First-principles data

According to WC, Ag2PbGeO4 (P-3m1) (at 4 GPa) has a density of states within about 0.2 eV of the Fermi energy of 0.347 states/eV per atom.
Experimentally, unstrained MnO2 (phase not stated) has a density of 5.03 g/cm³ (given as specific gravity). At the DFT-PBEsol level, MnO2 (Fd-3m) (-1.5% biaxial strain in the (001) plane) shows a theoretical density of 4.554 g/cc, a ⟨dNN⟩ of 1.891 Å, a min. Mn–1NN distance of 1.891 Å, a maximum first-shell Mn–neighbour separation r_max of 1.903 Å and an out-of-plane strain normal to (001) of 1.331 %.
At the optB88-vdW level, a sheet of MoReSe4 (+2.25% uniaxial strain along a shortest lattice vector, other dimensions held) shows a work function of 4.52 eV.
According to DFT (r2SCAN), Au5Sn (R32) (+0.75% biaxial strain in the (0001) plane) (remark: doubtful: the k-mesh, or the interpolation on it, may be too coarse) has an out-of-plane strain normal to (0001) of -0.988 %.
According to DFT-PBE, AgBiGe2P4 (I-4) (+2% biaxial strain in the (001) plane, other dimensions held) has a density of states within about 0.2 eV of the Fermi energy of 0.140 states/eV per atom, a strain energy of 7.819 meV/atom and a ⟨σ∥⟩ (tension positive) of 2.594 GPa.
According to PBE+D3(BJ), sodium magnesium fluoride (Na2MgF4) (I4/mmm) (remark: without LO-TO splitting) has a highest phonon wavenumber at q = 0 (without LO–TO splitting) of 580 cm-1.
As measured, unstrained SnS2 (P-3m1) has a highest zone-centre phonon of 339 cm⁻¹ (single crystal, room-temperature far-infrared reflectivity). At the PET-OMAD-S+D3(BJ) (machine-learned potential) level, 2H-SnS2 (+2% biaxial strain in the (0001) plane) (remark: without LO-TO splitting) shows a highest phonon wavenumber at q = 0 (without LO–TO splitting) of 319 cm-1.
At the non-SCC DFTB (tight binding) level, C2Si (P3m1) (-1.2% biaxial strain in the (0001) plane) shows a lowest zone-centre optic mode frequency (negative when imaginary) of 253.4 cm-1.
At the MACE-MPA-0 (machine-learned potential) level, magnesium tin oxide (Mg4SnO5) (R-3m) shows a heat of formation of -2.39 eV per atom.
According to rVV10, ordered W0.25Mo0.75S3 (Pm) has a hole effective mass (harmonic mean over directions) of 1.067 mₑ.
At the DFT (LDA) level, half-Heusler TiNiSb shows a density of states within about 0.2 eV of the Fermi energy of 1.054 states/eV per atom and an average Fermi velocity of 2.548 10⁵ m/s.
At the DFT-PBEsol level, Sc2InAl3Mg3O12 (Cm) shows a V/N of 10.9 Å^3/atom.
At the PBE+U level, Ta2Fe2O6F (Imma) shows an a-axis lattice constant of 7.137 Å, a length of lattice vector b of 7.213 Å and a unit-cell edge length c of 10.17 Å.
At the DFT-PBE level, barium palladium phosphide (BaPd2P2) (P4/mmm) shows a V/N of 21.0 Å^3/atom.
At the DFT-PBEsol level, platinum palladium silicide (PtPdSi2) (Pmc2_1) shows a V/N of 14.8 Å^3/atom.
At the HSEsol level, WMoO6 (P4mm) (+1.6% uniaxial strain along [100]) shows a calculated Eg^dir of 1.120 eV.
At the RPBE level, cobalt zinc telluride (CoZnTe2) (P-3m1) (-0.75% uniaxial strain along [11-20]) shows a calculated band gap of 0.00 eV.
According to DFT-PBE, HfGa intermetallic (P-6m2) has a heat of formation of -0.25 eV per atom.
At the RPBE level, titanium carbide (Ti8C5) (R-3m) (+1.5% uniaxial strain along [0001], other dimensions held) shows a density of states within about 0.4 eV of the Fermi energy of 0.515 states/eV per atom.
According to DFT (LDA), ordered Ga0.5InAl0.5O3 (R3) (remark: doubtful: it includes the strain energy of another functional's geometry) has a heat of formation of -2.36 eV per atom.
At the PET-OMat-S (machine-learned potential) level, ordered Hf0.5Zr0.5O2 (P-4m2) (+6.75% shear strain between [001] and [110]) shows a strain energy of 2.567 meV/atom and a shear stress of 1.080 GPa.
At the PET-OMat-S (machine-learned potential) level, scandium indium gallium nitride (ScInGaN3) (Imm2) shows a heat of formation of -0.67 eV per atom.
At the DFT-PBE level, Mn2Fe3Pt4Ni3 intermetallic (Amm2) (-1.5% uniaxial strain along [001]) shows an a-axis lattice constant of 3.737 Å, a length of lattice vector b of 16.13 Å, a unit-cell edge length c of 5.290 Å, a theoretical density of 12.85 g/cc, a ⟨dNN⟩ of 2.623 Å and a min. Pt–1NN distance of 2.633 Å.
At the DFT (LDA) level, HfSnO4 (P-4m2) shows a calculated band gap of 1.64 eV.